[TM] hexagonal LuPo (space group #194): calculated band-gap energy = 0.00 eV
[r2SCAN] rhombohedral HfPbS3 (space group #161), -2.4% biaxial strain parallel to (0001): calculated band-gap energy = 1.30 eV
[AM05] hexagonal PbRhSc3Y3Si (space group #174): calculated band-gap energy = 0.00 eV
[HSE06] A15 AuV3 (space group #223), [001] axis strained uniaxially by +1%: calculated band-gap energy = 0.00 eV [observed: unstrained AuV3 (A15, Pm-3n): band gap 0 eV (a metal, no gap)]
[LDA] tetragonal NiFe3Co4 (space group #115) (remark: doubtful): calculated band-gap energy = 0.00 eV
[HISS] tetragonal NiAu7 (space group #139): calculated band-gap energy = 0.00 eV
[HSE12s] monoclinic Au2Pd6V (space group #12): calculated band-gap energy = 0.00 eV
[r2SCAN+SOC] tetragonal ordered Sr0.2Ca0.8Ag (space group #123), +1% biaxial strain parallel to (001): calculated band-gap energy = 0.00 eV
[HSE06] SrGa2As2 (space group P63/mmc): calculated band-gap energy = 0.37 eV
[rev-vdW-DF2] orthorhombic GaB3N4 (space group #44), at 8 GPa: calculated band-gap energy = 0.69 eV
[r2SCAN+D3(BJ)] monoclinic ordered Hf0.5Ti0.5S1.5Se0.5 (space group #6), at the lattice parameters of HfZrS3Se: calculated band-gap energy = 0.58 eV
[SCAN+rVV10] rhombohedral Co8WTa3 (space group #160), ISPIN = 1: calculated band-gap energy = 0.00 eV
[HSE06] trigonal CoRu7Mo2 (space group #156): calculated band-gap energy = 0.00 eV
[N12-SX] orthorhombic ordered Mg0.5Hg0.5SiAs2 (space group #42): calculated band-gap energy = 0.76 eV
[r2SCAN] rhombohedral Zn3MnTe4 (space group #160), magnetic configuration: parallel: calculated band-gap energy = 1.25 eV
[optB88-vdW] monoclinic H2CdF4 (space group #12): calculated band-gap energy = 4.37 eV
[M06-HF] orthorhombic BiTaLi6O8 (space group #42), [010] axis strained uniaxially by -3%: calculated band-gap energy = 10.16 eV
[HSE06+D3(BJ)] 2H-NbS2, 2H-type trigonal prismatic starting geometry: calculated band-gap energy = 0.00 eV [observed: band gap 0 eV (a metal, no gap)]
[HSE06] trigonal Y3PSb2 (space group #164), under biaxial strain of +1.5% in the (0001) plane, other dimensions fixed: calculated band-gap energy = 0.00 eV
[HSE06] triclinic HgAg2GeSeTe3 (space group #1) (remark: doubtful: a label or description may not fit the structure that was computed): calculated band-gap energy = 0.43 eV
[M06-SX] trigonal MoTaSnS6 (space group #156), at 1.5 GPa: calculated band-gap energy = 0.00 eV
[sX-LDA] Ba2Sr2Se3Te (space group Pmmm), +2% biaxial strain in the (001) plane: calculated band-gap energy = 2.29 eV
[HSEsol] half-Heusler YNiBi (space group F-43m), -2% biaxial strain in the (001) plane (remark: doubtful: the run may have ended in a false, metastable or unconverged electronic or spin state): calculated band-gap energy = 0.22 eV
[rev-vdW-DF2] tetragonal In5Zr4Zn (space group #123): calculated band-gap energy = 0.00 eV